Simulation summary

Hf5C2N3 in C2/m, W substituting for Hf (site 3 of 3), 6.67% W | PBEsol | lattice parameter a: 10.63 Å | length of lattice vector b: 3.207 Å | c-axis lattice parameter: 7.850 Å | doped-site bond distance d_avg, averaged over the 6 nearest neighbours: 2.267 Å | change in average atomic volume: -1.063 %
Ni₃Co₃Sb₂ in P4mm, no. 99, Cu replacing Ni (CuNi) (next to 4 Co, 4 Ni and 4 Sb), 16.7% Cu | PBEsol | lattice parameter a: 3.691 Å | c-axis lattice parameter: 7.263 Å | doped-site bond distance d_avg, averaged over the 12 nearest neighbours: 2.601 Å | change in average atomic volume: 0.787 %
ZnBaAsF in P4/nmm, no. 129 | r2SCAN | lattice parameter a: 4.233 Å | c-axis lattice parameter: 9.558 Å; vs expt.: a = 4.235, c = 9.543 Å (powder XRD)
AlIn₂P₂Sb in I4̄m2, no. 119, Ge replacing In (GeIn), 1 in 10 | r2SCAN | lattice parameter a: 4.207 Å | c-axis lattice parameter: 17.88 Å | doped-site bond distance d_avg, averaged over the 4 nearest neighbours: 2.561 Å | change in average atomic volume: -0.446 %
AlH₃ (aluminum hydride) in Fd3̄m, no. 227 | PBEsol | lattice parameter a: 9.013 Å | crystal density: 1.089 g/cm^3 | mean nearest-neighbour distance: 1.720 Å | average distance d_avg from Al to the 6 nearest atoms: 1.720 Å; vs expt.: a = 9.004 Å (powder neutron and synchrotron X-ray diffraction); AlH3 (α, R-3c): density 1.477 g/cm³
SbSeBr (antimony selenobromide) in Pnma, no. 62, I replacing Br (IBr), 1 in 8 | PBEsol | lattice parameter a: 8.251 Å | length of lattice vector b: 3.992 Å | c-axis lattice parameter: 10.44 Å | doped-site bond distance d_avg, averaged over the 2 nearest neighbours: 3.129 Å | change in average atomic volume: 1.184 %
NiPt₂Fe in P4/mmm, no. 123, Al replacing Ni (AlNi), 12.5% Al | PBE | lattice parameter a: 2.732 Å | c-axis lattice parameter: 7.372 Å | doped-site bond distance d_avg, averaged over the 12 nearest neighbours: 2.703 Å | change in average atomic volume: 0.440 %
WSSe in P6̄m2, no. 187, Bi replacing W (BiW) (next to 6 S), 1 in 8 | PBE+D3(BJ) | lattice parameter a: 3.324 Å | c-axis lattice parameter: 12.25 Å | doped-site bond distance d_avg, averaged over the 6 nearest neighbours: 2.642 Å | change in average atomic volume: 5.297 %
Bi₂NiPdY₂ in R3m, no. 160, Au replacing Ni (AuNi), 1 in 4 | r2SCAN | lattice parameter a: 4.689 Å | c-axis lattice parameter: 22.94 Å | doped-site bond distance d_avg, averaged over the 8 nearest neighbours: 2.941 Å | change in average atomic volume: 2.434 %
monoclinic zinc tungstate | PBE | lattice parameter a: 4.729 Å | length of lattice vector b: 5.807 Å | c-axis lattice parameter: 4.962 Å | crystal density: 7.635 g/cm^3 | mean nearest-neighbour distance: 1.884 Å | conventional unit-cell parameter β: 90.84 °; vs expt.: a = 4.68, b = 5.712, c = 4.933 Å (wolframite, powder x-ray diffraction, on the paper's own axes), density 7.872 g/cm³ (sanmartinite (wolframite type), 298 K, X-ray density, X-ray diffraction)
ordered Mg₀.₅Zn₀.₅O in Cmmm, no. 65, Ga replacing Zn (GaZn), under +1.6% of biaxial strain in the (001) plane ({001} on the underlying tetragonal axes), 1 in 8 | PBE | lattice parameter a: 7.994 Å | length of lattice vector b: 8.017 Å | c-axis lattice parameter: 3.269 Å | doped-site bond distance d_avg, averaged over the 4 nearest neighbours: 1.912 Å | change in average atomic volume: 0.487 %
ordered FeSn₀.₅Ge₀.₅ in P6̄m2, no. 187, Ga replacing Sn (GaSn) (site 3 of 3), 16.7% Ga | PBEsol | lattice parameter a: 4.974 Å | c-axis lattice parameter: 8.613 Å | doped-site bond distance d_avg, averaged over the 9 nearest neighbours: 2.609 Å | change in average atomic volume: -1.680 %
tetragonal tungsten disilicide | PBEsol | lattice parameter a: 3.207 Å | c-axis lattice parameter: 7.827 Å | crystal density: 9.904 g/cm^3 | mean nearest-neighbour distance: 2.598 Å | smallest interatomic separation: 2.591 Å; vs expt.: a = 3.211, c = 7.868 Å (C11), density 9.88 g/cm³ (tetragonal MoSi2 type)
Al4PAs3 in Cm | r2SCAN | lattice parameter a: 14.75 Å | length of lattice vector b: 3.969 Å | c-axis lattice parameter: 6.872 Å | crystal density: 3.393 g/cm^3 | mean nearest-neighbour distance: 2.416 Å | conventional unit-cell parameter β: 117.8 °
PbBr₂ (lead bromide) in P6₃mc, no. 186 | rev-vdW-DF2 | lattice parameter a: 4.421 Å | c-axis lattice parameter: 12.54 Å
PtPdGe₂ in Pmn2₁, no. 31 | PBEsol | lattice parameter a: 3.641 Å | length of lattice vector b: 5.731 Å | c-axis lattice parameter: 6.139 Å | crystal density: 11.59 g/cm^3 | mean nearest-neighbour distance: 2.485 Å | smallest interatomic separation: 2.480 Å